Calculated properties

Calculations on hexagonal ZnS with HSE06@PBE yield a theoretical electronic band gap of 3.5 eV. As measured, ZnS (P63mc) has a band gap of 3.91 eV (2H, 2 K, gap at Gamma).
With HSEsol, we obtain for a sheet of ordered W$_{0.5}$Mo$_{0.5}$TeS a theoretical electronic band gap of 1.7 eV.
With HSE03, we obtain for ordered Sc$_{0.75}$In$_{0.25}$N (R$\bar{3}$m, No. 166) a theoretical electronic band gap of 1.5 eV.
Calculations on ordered In$_{0.4}$Ga$_{0.6}$P (100) (Imm2, No. 44) (film thickness 8.0 Å) with PBE0@PBE yield a theoretical electronic band gap of 2.7 eV. Measurements on In0.4Ga0.6P (alloy, F-43m) find an optical gap of 1.85 eV (approximate, 3.5-4 nm film made by ion implantation on GaP(111), optical absorption).
Calculations on ordered Zr$_{0.5}$Ti$_{0.5}$O$_{2}$ (C2/m, No. 12) with AM05 yield a theoretical electronic band gap of 2.7 eV. Experimentally, Zr0.5Ti0.5O2 (alloy, Pbcn) has a band gap of 3.65 eV (diffuse reflectance at room temperature).
With GGA-PBEsol, we obtain for RhNiAl$_{2}$ (110) (P4/mmm, No. 123) (film thickness 4.1 Å) a theoretical electronic band gap of 0.0 eV.
Calculations on ordered Cd$_{0.5}$Hg$_{0.5}$Se$_{0.5}$Te$_{0.5}$ (11$\bar{2}$0) (P3m1, No. 156) (film thickness 4.5 Å) with GGA-PBE yield a theoretical electronic band gap of 1.8 eV.
With AM05, we obtain for GaAlS$_{3}$ (001) (C2/m, No. 12) (film thickness 6.8 Å) a theoretical electronic band gap of 2.1 eV.
Calculations on ordered Mg$_{0.5}$Zn$_{0.5}$O (10$\bar{1}$0) (R$\bar{3}$m, No. 166) (film thickness 3.5 Å) with HSE06@PBE yield a theoretical electronic band gap of 3.1 eV. Measurements on Mg0.5Zn0.5O (alloy) find a band gap of 4.5 eV (film).
With PBE+D3(BJ), we obtain for Zr$_{3}$TaTe$_{8}$ (P2/m, No. 10) a theoretical electronic band gap of 0.0 eV.
Calculations on a (001) film of Co$_{2}$CuAl (with a thickness of about 8 Å, orientation given in the ordered crystal's own axes) with GGA-PBEsol yield a theoretical electronic band gap of 0.0 eV.
Calculations on Au$_{3}$Mg$_{2}$ (0001) (P$\bar{3}$m1, No. 164) (film thickness 16.8 Å) with GGA-PBEsol yield a theoretical electronic band gap of 0.0 eV.